Calculations on a neutral Al-on-P antisite (next to 2 Al and 2 Ga) in GaAl5AsP5 (space group Pmm2) (24-atom cell) with PBE+D3(BJ) (remark: doubtful: the moment doesn't fit the electron count, so bands are partly filled on this k-mesh) yield a net spin magnetic moment per cell of 0.550 Bohr magnetons and a highest spin magnetic moment among all atomic sites of 0.054 Bohr magnetons.
With HSE06@PBE, we obtain for a sheet of W3S5Te (space group Cm) (1 layer) (remark: doubtful) a conduction band minimum below the vacuum level of 3.06 eV.
With rev-vdW-DF2, we obtain for a 2D sheet of rhombohedral Cr2Cl3Br3 (space group R3) (1L) a nearest-neighbor distance averaged over all atoms of 2.406 angstrom, a thickness d from the bottommost to the topmost atom of 2.768 angstrom and a cell parameter a of 6.156 angstrom.
Calculations on Cd_Ag in orthorhombic silver aluminum selenide AgAlSe2 (space group I2_12_12_1) ((100)-oriented, in-plane biaxial strain of -1.5%, 1 of 8 sites doped) with PBE yield a cell parameter a of 5.938 angstrom, a b-axis lattice constant of 6.225 angstrom, a lattice constant c of 10.96 angstrom, an average of the 4 shortest interatomic distances from the doping site of 2.737 angstrom and an atomic volume change ΔΩ/Ω0 of 1.333 %.
With PET-OMAD-S+D3(BJ) (machine-learned potential), we obtain for a 2D sheet of tetragonal lead fluoride PbF4 (space group I4/mmm) (thickness of 2 layers) a cleavage energy Ecl of 0.28 J/m².
With LDA, we obtain for a 2D sheet of O1-CoO2 (thickness of 3 layers) a net magnetic moment μ of 0.28 μB per atom.
Calculations on the (010) surface plane of orthorhombic intermetallic TaWMo (space group Amm2) (t_film = 6.8 Å) with PBEsol (remark: doubtful) yield a density of states within about 0.2 eV of the Fermi energy of 0.963 states/eV per atom.
With PBE, we obtain for the (100) surface plane of t-HfO2 (t_film = 12.4 Å) a theoretical Eg of 3.59 eV. Experimentally, bulk HfO2 (monoclinic, P21/c) has a band gap of 5.7 eV.
Calculations on the (001) surface of Zn2Te3O8 (space group C2/c) (5.8 Å film) with MACE-MPA-0 (machine-learned potential) yield a specific surface energy of 0.35 J/m².
Calculations on the (11-20) surface of ZnHgTe2 (space group R3m) (11.3 Å film) with PBEsol+D3(BJ) yield an E_vac − E_VBM of 5.07 eV.
With LDA, we obtain for a sheet of BiSb3S3Te3 (space group Cm) (2 layers) (remark: doubtful) a conduction band minimum below the vacuum level of 5.83 eV.
Calculations on WC-type VN (space group P-6m2) with PBEsol yield a cell parameter a of 2.710 angstrom, a lattice constant c of 2.621 angstrom, a calculated density of 6.467 g/cm3, a nearest-neighbor distance averaged over all atoms of 2.041 angstrom and a closest atom–atom distance of 2.041 angstrom. Experimentally, VN (B1 rock-salt, Fm-3m) has a density of 6.04 g/cm³ (directly measured, not X-ray).
With HSE03, we obtain for a 2D sheet of rhombohedral nickel bromide NiBr2 (space group R-3m) (1L) a net magnetic moment μ of 0.67 μB per atom.
With HSE06@PBE, we obtain for the (100) surface plane of beta-Ga2O3 (space group C2/m) (t_film = 17.9 Å) a conduction band minimum below the vacuum level of 4.43 eV. Experiment gives it an electron affinity of 4 eV (single crystal, (100) face, photoemission spectroscopy).
Calculations on V_Sn[0] in rhombohedral CdSnPAs (space group R3m) (28-atom host supercell) with PBEsol yield a mean radial displacement of the defect's first coordination shell (positive outward) of -0.741 angstrom and a maximum change in position of a host atom of 2.431 angstrom.
With PBEsol, we obtain for the (11-20) surface plane of WC-type TaN (t_film = 7.3 Å) a specific surface energy of 3.47 J/m².
Calculations on the (11-20) surface of Ga3P2As (space group P3m1) (5.8 Å film) with LDA yield an E_vac − E_VBM of 5.42 eV.
Calculations on a 2D sheet of trigonal vanadium sulfide VS2 (space group P-3m1) (thickness of 3 layers) with PW91 yield an E_vac − EF of 5.43 eV.
Calculations on monoclinic B2Si13Sn15 (space group Cm) (close dopant pair) with PET-MAD-S 1.6 (machine-learned potential) yield a defect–defect interaction energy (negative if attractive) of 0.092 eV.
With LAK, we obtain for V_O[0] in ilmenite-type MgGeO3 (40-atom cell, chemical potentials of the pure elements) (remark: doubtful: it includes the strain energy of another functional's geometry) an E_f of 5.51 eV.
With PBE, we obtain for rhombohedral barium hafnium oxide Ba4HfO6 (space group R-3c) (remark: doubtful: it includes the strain energy of another functional's geometry) a ΔEf of -2.86 eV/atom.
With PBEsol, we obtain for V_O[0] (site 7 of 16) in triclinic barium strontium molybdenum oxide Ba3SrMo4O16 (space group P1) (24-atom cell, chemical potentials of the pure elements) an E_f of 5.15 eV.
With PBEsol, we obtain for TaNbAs2Sb2 (space group Cm) a calculated density of 9.270 g/cm3, a nearest-neighbor distance averaged over all atoms of 2.703 angstrom, a cell parameter a of 9.831 angstrom, a b-axis lattice constant of 3.488 angstrom, a lattice constant c of 14.05 angstrom and a conventional unit-cell parameter β of 97.03 degrees.
Calculations on the (0001) surface of Mo3TlTe3 (space group P63/m) (6.8 Å film) with PBEsol yield a specific surface energy of 0.89 J/m².